DFT results

Q: What does MACE-MPA-0 (machine-learned potential) give for SrMgO2 in P4/nmm, #129?
A: The mean atomic volume is 14.2 A^3/atom.

Task: estimate the PBEsol result for Hf2SnC MAX phase.
Answer: mean atomic volume 16.9 A^3/atom

Q: What does optB88-vdW give for Mg3Zr2TiN6 in C2/m, #12?
A: The mean atomic volume is 11.1 A^3/atom.

Q: What does rVV10 give for TaNbSn in I4mm, #107?
A: The mean atomic volume is 19.7 A^3/atom.

Task: estimate the PBEsol result for Ga3PO7 in R3m, #160.
Answer: mean atomic volume 11.1 A^3/atom
Experiment gives it a volume of 11.06 Å³/atom (293 K, diffraction).

Task: estimate the r2SCAN result for TiVSi2 in P2/m, #10.
Answer: mean atomic volume 13.7 A^3/atom

Q: What does PET-OMAD-S (machine-learned potential) give for Ta5WN6 in P-6?
A: The mean atomic volume is 11.1 A^3/atom.

Q: What does PBEsol give for Al3As2Sb in I-4m2, #119?
A: The mean atomic volume is 24.9 A^3/atom.

Task: estimate the r²SCAN-L result for Ca2HgO2Cl2 in C2/m, #12.
Answer: mean atomic volume 20.8 A^3/atom

Q: What does PBEsol give for NbNi2Al in P4/mmm, #123?
A: The mean atomic volume is 12.7 A^3/atom.

Q: What does vdW-DF2 give for Sn2Ge4SiC in Fmm2 (+1.6% uniaxial strain along [001])?
A: The mean atomic volume is 25.1 A^3/atom.

Task: estimate the SevenNet-0+D3(BJ) (machine-learned potential) result for In2NP in P3m1, #156 (under biaxial strain of -1.5% in the (0001) plane).
Answer: mean atomic volume 19.9 A^3/atom

Task: estimate the rVV10 result for CoRh3Se8 in R-3m, #166.
Answer: mean atomic volume 21.2 A^3/atom

Task: estimate the AM05 result for CdSe in Fm-3m (+2.4% biaxial strain in the (110) plane).
Answer: mean atomic volume 23.1 A^3/atom
When unstrained CdSe (P63mc) is measured, the volume is 28.05 Å³/atom (diffraction).

Q: What does PET-OMat-S (machine-learned potential) give for InAl2N3 in P3m1, #156 (uniaxial strain ∥ [0001]: -2%)?
A: The mean atomic volume is 12.2 A^3/atom.

Task: estimate the SevenNet-0 (machine-learned potential) result for InGa2AsSb2 in P3m1, #156 (under biaxial strain of -3.6% in the (0001) plane).
Answer: mean atomic volume 28.7 A^3/atom

Q: What does vdW-DF3-opt2 give for Sc2RuNi in P4/mmm, #123 (P = 10 GPa)?
A: The mean atomic volume is 14.8 A^3/atom.

Task: estimate the PBEsol result for BaCa3Pd in Pm-3m.
Answer: mean atomic volume 37.3 A^3/atom

Task: estimate the r²SCAN+SOC result for Nb4Ti3Mo2 in P-3m1.
Answer: mean atomic volume 17.0 A^3/atom

Task: estimate the PBEsol result for Nb2TaC3 in Immm, #71.
Answer: mean atomic volume 11.0 A^3/atom

Q: What does r2SCAN give for ScAlSi in I41md?
A: The mean atomic volume is 18.4 A^3/atom.

Task: estimate the HSE06 result for TaAu3 in Pmmn, #59.
Answer: mean atomic volume 17.2 A^3/atom

Task: estimate the PBEsol result for L12 FePt3 in Pm-3m (remark: not the ground state).
Answer: mean atomic volume 14.4 A^3/atom
Measurements on it find a volume of 14.42 Å³/atom (diffraction).

Q: What does r²SCAN+D3(BJ)-ATM give for K2CdSnS4 in C2, #5 (uniaxial strain ∥ [010]: +1.6%)?
A: The mean atomic volume is 28.0 A^3/atom.